Computed values

TiNbAl2 [Pmmm, no. 47], at 3 GPa | GGA-PBE | volume per atom: 16.2 Å³ per atom
ordered In0.4Ga0.2Al0.4Sb [Cm, no. 8] | PET-OMAD-S (machine-learned potential) | volume per atom: 31.0 Å³ per atom
emplectite (CuBiS2), +1.2% biaxial strain in the (001) plane | GGA-PBE | volume per atom: 22.7 Å³ per atom; vs measured: unstrained CuBiS2 (Pnma): volume 21.85 Å³/atom (diffraction)
ZnCd2WN4 [Pc, no. 7] | SevenNet-0 (machine-learned potential) | volume per atom: 14.8 Å³ per atom
double perovskite barium calcium tungstate [Fm-3m, no. 225] | PET-MAD-S 1.6 (machine-learned potential) | volume per atom: 14.8 Å³ per atom; vs measured: Ba2CaWO6 (I4/m): volume 14.76 Å³/atom (diffraction)
trigonal K1.5Na0.5CrO4 | GGA-PBE | volume per atom: 16.7 Å³ per atom; vs measured: volume 15.96 Å³/atom (diffraction)
TiTa2NbC4 [P2/m, no. 10], +0.75% biaxial strain in the (001) plane | PET-MAD-S 1.6 (machine-learned potential) | volume per atom: 11.0 Å³ per atom
ordered Ga0.5Al1.5O3 [R3, no. 146], +2.4% biaxial strain in the (0001) plane | CHGNet 0.3.0 (machine-learned potential) | volume per atom: 9.3 Å³ per atom
MgCdS2 [P3m1] | vdW-DF | volume per atom: 25.4 Å³ per atom
TaWN2 [P-6m2, no. 187] | GGA-PBEsol | volume per atom: 10.4 Å³ per atom
Hf4Al2CO [P-3m1, no. 164] | MACE-MPA-0 (machine-learned potential) | volume per atom: 16.1 Å³ per atom
CSi3 [P-4m2], at 3 GPa | PET-OMAD-S (machine-learned potential) | volume per atom: 14.3 Å³ per atom
HfTaC2 [P2/m] | DFT-LDA | volume per atom: 11.3 Å³ per atom
Sc2BGe2 [I4/mmm, no. 139] | GGA-PBEsol | volume per atom: 18.3 Å³ per atom
ordered W0.5Mo0.5S1.5Se0.5 [Cm, no. 8] | PET-OMat-S+D3(BJ) (machine-learned potential) | volume per atom: 18.1 Å³ per atom
In2AlGaO6 [R3], -1% biaxial strain in the (0001) plane | PET-OMat-S (machine-learned potential) | volume per atom: 10.9 Å³ per atom
MnFeSe2 [P-3m1], -2.4% uniaxial strain along [0001] | PET-OMat-S (machine-learned potential) | volume per atom: 16.0 Å³ per atom
CdSn4SSe4 [Imm2, no. 44] | GGA-PBEsol | volume per atom: 26.2 Å³ per atom
ordered Sn0.5Ge0.25Si0.25O2 [P-4m2, no. 115] | rigid-ion Morse (force field) | volume per atom: 23.6 Å³ per atom
TaMo3 [I4/mmm, no. 139] | EAM (force field) | volume per atom: 16.1 Å³ per atom
Ca2HfZrO6 [Fm-3m], at 3 GPa | GGA-PBEsol | volume per atom: 13.4 Å³ per atom
calcium hexafluoroplatinate (CaPtF6) [R-3, no. 148] | GGA-PBE | volume per atom: 16.3 Å³ per atom; vs measured: volume 14.64 Å³/atom (diffraction)
FeCoF4 [Cmmm, no. 65], -1.6% uniaxial strain along [010] | vdW-DF-C09 | volume per atom: 11.5 Å³ per atom
ordered Cd0.5Zn0.5Se [P-4m2, no. 115] | PET-OMat-S+D3(BJ) (machine-learned potential) | volume per atom: 25.5 Å³ per atom